Calculated properties

Crystal, Symmetry, Case, Method, Remark, Atomic volume [Å3/atom], experiment
orthorhombic AlB2N3, Imm2, at 5 GPa, PET-OMAD-S (machine-learned potential), -, 7, -
orthorhombic Al3GaAs3Sb, Pmm2, -, r2SCAN, -, 24, -
La2Si2Te, R-3m, -, HSEsol+SOC, -, 26, -
Mg2CdO3, P-3m1, -, r2SCAN+rVV10, -, 10, -
monoclinic AlInB2N4, Pm, -, r2SCAN, -, 9, -
monoclinic Al2GaInN4, C2/m, at 7.5 GPa, r2SCAN, -, 9, -
cubic CaSr3O4, Pm-3m, +0.5% uniaxial strain along [001], PBEsol, -, 16, -
tetragonal CdMg, P4/mmm, -, HSE06, doubtful: it relaxed to a cell whose proportions differ from the given one's by over 8%, 21, CdMg (Pmma): volume 21.31 Å³/atom (diffraction)
tetragonal NiCaC, P42/mmc, -, HSE06, -, 16, -
Sn3PbS3Se, Cm, -, HSE06, -, 27, -
tetragonal ScAg2BO4, I-4, -, r2SCAN, -, 12, -
tetragonal BiIn, P4/nmm, +1.6% biaxial strain in the (001) plane, r2SCAN, doubtful: it relaxed to a cell whose proportions differ from the given one's by over 8%, 32, unstrained BiIn (P4/nmm): volume 29.88 Å³/atom (diffraction)
hexagonal AgNaSe, P63/mmc, -, PBEsol, -, 22, -
tetragonal CuNa2AsS4, I-42m, -, r2SCAN, -, 23, -
tetragonal CdLaMg4, P4/mmm, -, r2SCAN-L, -, 24, -
HfSeH2, R3m, -, MACE-MPA-0 (machine-learned potential), -, 12, -